Computed values

- AgGaTe2 in I-42d: HSE06@PBE calculated smallest direct gap 0.923 eV [measured: band gap = 1.32 eV]
- trigonal Ge2Sc2Te5 in P-3m1: DFT (LDA) calculated smallest direct gap 0.797 eV
- tetragonal HfTiSi2O8 in I-4m2, -2.4% biaxial strain in the (001) plane: HSEsol calculated smallest direct gap 4.433 eV
- wurtzite MgTe in P63mc, +3% biaxial strain in the (10-10) plane: hybrid DFT (HSE06) calculated smallest direct gap 2.930 eV [measured: unstrained MgTe (β, wurtzite, P63mc): band gap = 3.49 eV (direct)]
- hexagonal BeY2As2Te in P-6m2: hybrid DFT (HSE06) calculated smallest direct gap 2.203 eV
- orthorhombic MgZr2O5 in Cmcm, -0.75% biaxial strain in the (001) plane: HSE06@PBE calculated smallest direct gap 6.563 eV
- trigonal Ge5Si3 in P3m1, at 2 GPa: GW (G₀W₀@PBEsol) calculated smallest direct gap 0.985 eV
- YAgO2 in P63/mmc: HSE03 calculated smallest direct gap 4.009 eV
- trigonal LiSbSe2 in P3m1: hybrid DFT (HSE06) calculated smallest direct gap 0.645 eV
- cubic double perovskite Sr2GaSbO6: HSE06@PBE calculated smallest direct gap 2.805 eV
- MgZnGe2O6 in R3, +2% biaxial strain in the (0001) plane: GW (G₀W₀@PBE) calculated smallest direct gap 4.732 eV
- tetragonal TiO2 in P42/mnm, on the lattice of SnO2: hybrid DFT (HSE06) calculated smallest direct gap 2.858 eV [measured: unstrained TiO2 (anatase, I41/amd): smallest direct gap = 3.98 eV (experiment quoted from earlier work)]
- Mg3AlGaO6 in R3m: DFT (r2SCAN) calculated smallest direct gap 3.739 eV
- monoclinic In2Ga3Al3N8 in Pm, -1% biaxial strain in the (001) plane: DFT (LDA) calculated smallest direct gap 1.129 eV
- trigonal AlBN2 in P-3m1, at 6 GPa: HSE06@PBE calculated smallest direct gap 2.776 eV
- cubic ZrO2 in Fm-3m: DFT (r2SCAN) calculated smallest direct gap 4.214 eV [measured: ZrO2 (monoclinic, P21/c): smallest direct gap = 5.3 eV (electron energy loss spectroscopy)]
- cinnabar-type HgSe in P3121: DFT-PBEsol calculated smallest direct gap 0.583 eV [measured: HgSe (F-43m): band gap = 0.0 eV (zero-gap material)]
- ZrTi3O8 in P2/m, -3% biaxial strain in the (010) plane: GW (G₀W₀@PBE) calculated smallest direct gap 3.528 eV
- rhombohedral NaLiTaNbO6 in R3: HSEsol calculated smallest direct gap 4.660 eV
- TiSi4C5 in R3m, +1% biaxial strain in the (0001) plane: DFT-PBE calculated smallest direct gap 1.490 eV
- trigonal HgZn5Se2Te4 in P3m1: DFT-PBE calculated smallest direct gap 0.421 eV
- rhombohedral ScAlN2 in R-3m, -1% biaxial strain in the (10-10) plane: DFT-PBEsol calculated smallest direct gap 2.482 eV
- BiSb3Se3Te3, isolated sheet, +3% uniaxial strain in its plane, at right angles to a shortest lattice vector: DFT-PBEsol calculated smallest direct gap 0.956 eV
- B2 CsCl, +1% biaxial strain in the (111) plane: GW (G₀W₀@PBE) calculated smallest direct gap 7.810 eV [measured: unstrained CsCl (Pm-3m): band gap = 8.3 eV]